DFT results

AuCuSn8 in No. 21 | PBEsol | mean atomic volume 24 A^3/atom
Zr2HfS6 in No. 164 | r2SCAN | formation enthalpy -1.5 eV per atom
Mn4SeTe3 in No. 99 | PBE | magnetic moment 0.0 μB/atom
thallium manganese fluoride (TlMnF3) in No. 221, +0.75% [001] uniaxial strain | r2SCANh | magnetic moment 0.0 μB/atom
BSbO4 in No. 152 | SevenNet-0 (machine-learned potential) | arithmetic mean of the Voigt and Reuss shear moduli 25.68 GPa | aggregate Young's modulus Y (VRH) 63.71 GPa | c11 59.45 GPa | c12 21.07 GPa | c13 24.45 GPa | c33 133.0 GPa
Ga2AlP2Sb in No. 156, fixed Ga2AlAs2Sb cell | LDA | arithmetic mean of the Voigt and Reuss shear moduli 39.21 GPa | aggregate Young's modulus Y (VRH) 94.12 GPa | c11 107.9 GPa | c12 29.43 GPa | c13 18.62 GPa | c33 121.7 GPa
MnTiO4 in No. 65 | MACE-MPA-0 (machine-learned potential) (remark: not the ground state) | arithmetic mean of the Voigt and Reuss shear moduli 96.76 GPa | aggregate Young's modulus Y (VRH) 248.9 GPa
Al2S2Se in No. 164 | LDA (remark: doubtful: it includes the strain energy of another functional's geometry) | formation enthalpy -0.8 eV per atom
Ga5BP6 in Cm | revPBE | hole effective mass (harmonic mean over directions) 0.256 mₑ
lithium aluminum oxide (LiAlO2) in No. 166 | LDA (remark: without LO-TO splitting) | highest-frequency Γ mode without LO–TO splitting 876 cm^-1
LaLuTaNbO8 in P2, +1% biaxial strain in the (010) plane | AM05 | me* 2.80 mₑ
TiO2 in P3221 | SevenNet-0+D3(BJ) (machine-learned potential) | mean atomic volume 17 A^3/atom [lab value: TiO2 (P42/mnm): volume = 10.41 Å³/atom (diffraction)]
BaPbTi2O6 in No. 38 | PBE | hole effective mass (harmonic mean over directions) 0.737 mₑ
Bi2RuFeO6 in No. 123 | r2SCAN | N(E) within ~0.2 eV of EF 0.239 states/eV per atom | spin polarisation near the Fermi level -59.08 % | highest spin magnetic moment among all atomic sites 3.980 Bohr magnetons
ferrous iodide (FeI2), sheet, in-plane εxx = εyy = +1.2% | HSE03 | highest spin magnetic moment among all atomic sites 3.585 Bohr magnetons
barium dititanate (BaTi2O5) in No. 5, (100)-plane biaxial strain: -3.6%, cell clamped out of plane | PBEsol | me* 0.84 mₑ